Simulation summary

With TM, we obtain for scandium tin nitride (ScSnN2) (space group P4/mmm) a N(E) within ~0.2 eV of EF of 0.304 states/eV per atom and a mean Fermi velocity ⟨vF⟩ of 7.328 10⁵ m/s.

Calculations on NpGa2 (space group Fd-3m) with HSE06 yield a N(E) within ~0.2 eV of EF of 0.382 states/eV per atom, a spin polarization near the Fermi level of -10.17 % and a largest local magnetic moment (spin contribution) of 3.839 μ_B. Measurements on NpGa2 (P6/mmm) find an ordered moment of 2.39 μB (for Np, Mössbauer spectroscopy and magnetization).

With AM05, we obtain for Cr3Ge (space group Pm-3n) (+0.5% uniaxial strain along [111]) a N(E) within ~0.2 eV of EF of 0.748 states/eV per atom, a ΔE vs. the undeformed cell of 0.309 meV atom⁻¹ and an applied uniaxial stress (σ > 0 for tension) of 1.736 GPa.

Calculations on NaMg5 intermetallic (space group P6/mmm) with PBEsol+SOC yield a N(E) within ~0.2 eV of EF of 0.402 states/eV per atom.